Computed values

Compound & Symmetry & Theory & V/N [Å³/atom] & experiment \\
\hline
monoclinic RbTiI$_{3}$ & #12 & r2SCAN+U+rVV10 & 39.0 & RbTiI3 (P63cm): volume 38.58 Å³/atom (diffraction) \\
PtVSe5 & Cmcm & r2SCAN+rVV10 & 21.4 & - \\
tetragonal Ti$_{2}$OsPtSb$_{2}$ & #122 & r2SCAN meta-GGA & 19.6 & - \\
trigonal CsScVI$_{6}$ & #149 & r2SCAN+U+rVV10 & 45.1 & - \\
orthorhombic Sr$_{2}$RhO$_{5}$ & #62 & r2SCAN meta-GGA & 13.3 & - \\
trigonal LaScPt$_{2}$Zn$_{2}$ & #164 & r2SCAN meta-GGA & 19.7 & - \\
tetragonal Hf$_{2}$Ru$_{3}$Sn & #123 & r2SCAN meta-GGA & 16.7 & - \\
tetragonal Li$_{2}$VPN$_{4}$ & #82 & r2SCAN meta-GGA & 10.4 & - \\
cubic YRhCu$_{4}$ & #216 & r2SCAN meta-GGA & 14.1 & - \\
monoclinic VOF$_{3}$ & #14 & r2SCAN+rVV10 & 12.7 & volume 13.02 Å³/atom (183 K, diffraction) \\
monoclinic BaPb$_{5}$Te$_{6}$ & #12 & r2SCAN+rVV10 & 35.7 & - \\
monoclinic Ta$_{8}$NbMo$_{2}$ & #12 & r2SCAN meta-GGA & 17.5 & - \\